Hg2Cd3S5 (Imm2) was studied in r2SCAN meta-GGA, where its cell volume per atom equals 26 Å³/atom.
NiAs-type BaO (P63/mmc) was studied in DFT (PBEsol), where its cell volume per atom equals 20 Å³/atom.
Within N12, Ni2PtCoSi5 (Imm2) is found to have a cell volume per atom of 13 Å³/atom.
AlSrB2O6 (R-3) (P = 4 GPa) was studied in DFT-LDA, where its cell volume per atom equals 10 Å³/atom.
Within r2SCAN meta-GGA, GeO2 (P2_1) is found to have a cell volume per atom of 16 Å³/atom. When GeO2 (P42/mnm) is measured, the volume is 9.26 Å³/atom (diffraction).
Within DFT (PBEsol), CuAgS (Cmcm) (under biaxial strain of -3% in the (001) plane) is found to have a cell volume per atom of 17 Å³/atom. In the lab, unstrained CuAgS (Cmcm) shows a volume of 18.00 Å³/atom (diffraction).
Al3InPSb3 (R3m) was studied in DFT-LDA, where its cell volume per atom equals 28 Å³/atom.
VTaN2 (P-3m1) was studied in r2SCAN meta-GGA, where its cell volume per atom equals 10 Å³/atom.
Within PET-OMat-S (machine-learned potential), TiIn2KCl6 (R3) is found to have a cell volume per atom of 31 Å³/atom.
Within r²SCAN+D3(BJ), KrF2 (Fm-3m) (P = 4 GPa) is found to have a cell volume per atom of 17 Å³/atom.
Within DFT (PBEsol), L21 SnCo2Mn (uniaxially strained by +1% along [110]) is found to have a cell volume per atom of 13 Å³/atom. Measurements on unstrained SnCo2Mn (Fm-3m) find a volume of 13.57 Å³/atom (diffraction).
Within r2SCAN meta-GGA, Au4Pt2Ca (I4/mmm) (uniaxially strained by -1.2% along [110]) is found to have a cell volume per atom of 18 Å³/atom.